{"compound": "Mg2Bi", "space_group": "#139", "method": "DFT-r2SCAN", "unscreened free-electron (Drude) plasma energy [eV]": 3.30, "lowest unscreened intraband plasma energy over electric-field directions [eV]": 2.87, "lowest plasmon energy [eV]": 12.77, "opaque-surface solar absorptance α_sol [%]": 45, "VLT (10 nm film) [%]": 17, "width of the photon-energy range with hyperbolic dispersion [eV]": 0.00}
{"compound": "Pd2CuAg6", "space_group": "#12", "method": "DFT-r2SCAN", "unscreened free-electron (Drude) plasma energy [eV]": 7.17, "lowest unscreened intraband plasma energy over electric-field directions [eV]": 7.09, "localised surface plasmon Q factor (−ε_1/ε_2) for 633 nm light": 0.88, "opaque-surface solar absorptance α_sol [%]": 27, "VLT (10 nm film) [%]": 36, "width of the photon-energy range with hyperbolic dispersion [eV]": 0.00}
{"compound": "Mg3Zn3Ga8", "space_group": "#71", "method": "DFT-r2SCAN", "unscreened free-electron (Drude) plasma energy [eV]": 6.42, "lowest unscreened intraband plasma energy over electric-field directions [eV]": 5.86, "lowest plasmon energy [eV]": 13.64, "localised surface plasmon Q factor (−ε_1/ε_2) for 633 nm light": 0.58, "opaque-surface solar absorptance α_sol [%]": 23, "VLT (10 nm film) [%]": 9}
{"compound": "Sc3PdGa2AlGe2", "space_group": "Amm2", "method": "DFT-r2SCAN", "unscreened free-electron (Drude) plasma energy [eV]": 3.07, "lowest unscreened intraband plasma energy over electric-field directions [eV]": 2.61, "lowest plasmon energy [eV]": 15.43, "opaque-surface solar absorptance α_sol [%]": 47, "VLT (10 nm film) [%]": 20, "width of the photon-energy range with hyperbolic dispersion [eV]": 0.00}
{"compound": "PtCu6Ag", "space_group": "#123", "method": "DFT-r2SCAN", "unscreened free-electron (Drude) plasma energy [eV]": 6.24, "localised surface plasmon Q factor (−ε_1/ε_2) for 633 nm light": 0.93, "opaque-surface solar absorptance α_sol [%]": 27, "VLT (10 nm film) [%]": 32, "width of the photon-energy range with hyperbolic dispersion [eV]": 0.00, "average interband dielectric loss factor ε″ over the 800–2500 nm band": 44}
{"compound": "CaAg2Ga", "space_group": "#166", "method": "DFT-r2SCAN", "unscreened free-electron (Drude) plasma energy [eV]": 6.11, "lowest unscreened intraband plasma energy over electric-field directions [eV]": 4.91, "lowest plasmon energy [eV]": 8.73, "localised surface plasmon Q factor (−ε_1/ε_2) for 633 nm light": 2.2, "opaque-surface solar absorptance α_sol [%]": 27, "VLT (10 nm film) [%]": 59}
{"compound": "SrMg4Al", "space_group": "#51", "method": "DFT-r2SCAN", "unscreened free-electron (Drude) plasma energy [eV]": 3.60, "lowest unscreened intraband plasma energy over electric-field directions [eV]": 2.77, "lowest plasmon energy [eV]": 10.48, "localised surface plasmon Q factor (−ε_1/ε_2) for 633 nm light": 0.71, "opaque-surface solar absorptance α_sol [%]": 29, "VLT (10 nm film) [%]": 17}
{"compound": "Rb4NaMg3F12", "space_group": "Im-3m", "method": "DFT-r2SCAN", "unscreened free-electron (Drude) plasma energy [eV]": 0.87, "lowest plasmon energy [eV]": 0.70, "width of the transparent region above the plasmon frequency [eV]": 10.50, "opaque-surface solar absorptance α_sol [%]": 95, "VLT (10 nm film) [%]": 100, "average interband dielectric loss factor ε″ over the 800–2500 nm band": 0.29}
{"compound": "Sc3PdAu2", "space_group": "#123", "method": "DFT-r2SCAN", "unscreened free-electron (Drude) plasma energy [eV]": 5.47, "lowest unscreened intraband plasma energy over electric-field directions [eV]": 4.63, "lowest plasmon energy [eV]": 11.76, "localised surface plasmon Q factor (−ε_1/ε_2) for 633 nm light": 0.78, "opaque-surface solar absorptance α_sol [%]": 38, "VLT (10 nm film) [%]": 63}
{"compound": "Rh5Ir2Pt", "space_group": "#139", "method": "DFT-r2SCAN", "unscreened free-electron (Drude) plasma energy [eV]": 7.91, "lowest unscreened intraband plasma energy over electric-field directions [eV]": 7.28, "lowest plasmon energy [eV]": 22.51, "localised surface plasmon Q factor (−ε_1/ε_2) for 633 nm light": 1.0, "opaque-surface solar absorptance α_sol [%]": 17, "VLT (10 nm film) [%]": 10}
{"compound": "Sr2Pt4Ge3Bi", "space_group": "P-4m2", "method": "DFT-r2SCAN", "unscreened free-electron (Drude) plasma energy [eV]": 4.57, "lowest unscreened intraband plasma energy over electric-field directions [eV]": 2.88, "lowest plasmon energy [eV]": 13.38, "localised surface plasmon Q factor (−ε_1/ε_2) for 633 nm light": 0.40, "opaque-surface solar absorptance α_sol [%]": 38, "VLT (10 nm film) [%]": 33}
{"compound": "TiNb3In2C2", "space_group": "#156", "method": "DFT-r2SCAN", "unscreened free-electron (Drude) plasma energy [eV]": 3.09, "lowest unscreened intraband plasma energy over electric-field directions [eV]": 2.02, "lowest plasmon energy [eV]": 16.94, "opaque-surface solar absorptance α_sol [%]": 47, "VLT (10 nm film) [%]": 23, "width of the photon-energy range with hyperbolic dispersion [eV]": 0.00}
{"compound": "Ba4MgAg3", "space_group": "Pmm2", "method": "DFT-r2SCAN", "unscreened free-electron (Drude) plasma energy [eV]": 2.87, "lowest unscreened intraband plasma energy over electric-field directions [eV]": 1.98, "lowest plasmon energy [eV]": 7.44, "localised surface plasmon Q factor (−ε_1/ε_2) for 633 nm light": 0.86, "opaque-surface solar absorptance α_sol [%]": 38, "VLT (10 nm film) [%]": 51}
{"compound": "Mg5In6Al", "space_group": "#71", "method": "DFT-r2SCAN", "unscreened free-electron (Drude) plasma energy [eV]": 8.34, "lowest unscreened intraband plasma energy over electric-field directions [eV]": 7.76, "lowest plasmon energy [eV]": 11.70, "localised surface plasmon Q factor (−ε_1/ε_2) for 633 nm light": 1.5, "opaque-surface solar absorptance α_sol [%]": 14, "VLT (10 nm film) [%]": 13}
{"compound": "DyFe2Ge2", "space_group": "I4/mmm", "method": "DFT-r2SCAN", "unscreened free-electron (Drude) plasma energy [eV]": 3.93, "lowest unscreened intraband plasma energy over electric-field directions [eV]": 3.72, "lowest plasmon energy [eV]": 16.57, "localised surface plasmon Q factor (−ε_1/ε_2) for 633 nm light": 0.05, "opaque-surface solar absorptance α_sol [%]": 48, "VLT (10 nm film) [%]": 33}
{"compound": "ScHfZr4", "space_group": "Immm", "method": "DFT-r2SCAN", "unscreened free-electron (Drude) plasma energy [eV]": 3.16, "lowest unscreened intraband plasma energy over electric-field directions [eV]": 2.22, "lowest plasmon energy [eV]": 7.76, "opaque-surface solar absorptance α_sol [%]": 41, "VLT (10 nm film) [%]": 18, "width of the photon-energy range with hyperbolic dispersion [eV]": 0.00}
{"compound": "Zr5FePt2", "space_group": "#55", "method": "DFT-r2SCAN", "unscreened free-electron (Drude) plasma energy [eV]": 2.64, "lowest unscreened intraband plasma energy over electric-field directions [eV]": 2.31, "lowest plasmon energy [eV]": 15.01, "opaque-surface solar absorptance α_sol [%]": 43, "VLT (10 nm film) [%]": 21, "width of the photon-energy range with hyperbolic dispersion [eV]": 0.00}
{"compound": "rock salt vanadium nitride", "method": "DFT-r2SCAN", "unscreened free-electron (Drude) plasma energy [eV]": 5.32, "lowest plasmon energy [eV]": 12.50, "opaque-surface solar absorptance α_sol [%]": 43, "VLT (10 nm film) [%]": 36, "average interband dielectric loss factor ε″ over the 800–2500 nm band": 21, "experimental value": "VN (Fm-3m): plasma energy 6.4 eV (film, 300 nm, spectroscopic ellipsometry)"}
{"compound": "Ba3Sr2Al5Sn", "space_group": "P-6m2", "method": "DFT-r2SCAN", "unscreened free-electron (Drude) plasma energy [eV]": 2.17, "lowest unscreened intraband plasma energy over electric-field directions [eV]": 1.88, "lowest plasmon energy [eV]": 10.36, "opaque-surface solar absorptance α_sol [%]": 48, "VLT (10 nm film) [%]": 28, "width of the photon-energy range with hyperbolic dispersion [eV]": 0.00}
{"compound": "Hf3Zr4Co2", "space_group": "#12", "method": "DFT-r2SCAN", "unscreened free-electron (Drude) plasma energy [eV]": 2.54, "lowest unscreened intraband plasma energy over electric-field directions [eV]": 1.88, "lowest plasmon energy [eV]": 16.65, "opaque-surface solar absorptance α_sol [%]": 41, "VLT (10 nm film) [%]": 21, "width of the photon-energy range with hyperbolic dispersion [eV]": 0.00}
{"compound": "NbFe4Zn", "space_group": "#216", "method": "DFT-r2SCAN", "unscreened free-electron (Drude) plasma energy [eV]": 3.01, "lowest plasmon energy [eV]": 16.33, "opaque-surface solar absorptance α_sol [%]": 39, "VLT (10 nm film) [%]": 18, "average interband dielectric loss factor ε″ over the 800–2500 nm band": 52}
{"compound": "ScNbFe2", "space_group": "#123", "method": "DFT-r2SCAN", "unscreened free-electron (Drude) plasma energy [eV]": 3.56, "lowest unscreened intraband plasma energy over electric-field directions [eV]": 2.65, "lowest plasmon energy [eV]": 13.59, "opaque-surface solar absorptance α_sol [%]": 42, "VLT (10 nm film) [%]": 19, "width of the photon-energy range with hyperbolic dispersion [eV]": 0.00}
{"compound": "Ti3IrGa2", "space_group": "#123", "method": "DFT-r2SCAN", "unscreened free-electron (Drude) plasma energy [eV]": 4.07, "lowest unscreened intraband plasma energy over electric-field directions [eV]": 3.50, "lowest plasmon energy [eV]": 15.16, "localised surface plasmon Q factor (−ε_1/ε_2) for 633 nm light": 0.06, "opaque-surface solar absorptance α_sol [%]": 41, "VLT (10 nm film) [%]": 22}
{"compound": "CaMg4Pt2", "space_group": "#136", "method": "DFT-r2SCAN", "unscreened free-electron (Drude) plasma energy [eV]": 5.08, "lowest unscreened intraband plasma energy over electric-field directions [eV]": 4.83, "lowest plasmon energy [eV]": 7.92, "localised surface plasmon Q factor (−ε_1/ε_2) for 633 nm light": 0.78, "opaque-surface solar absorptance α_sol [%]": 31, "VLT (10 nm film) [%]": 31}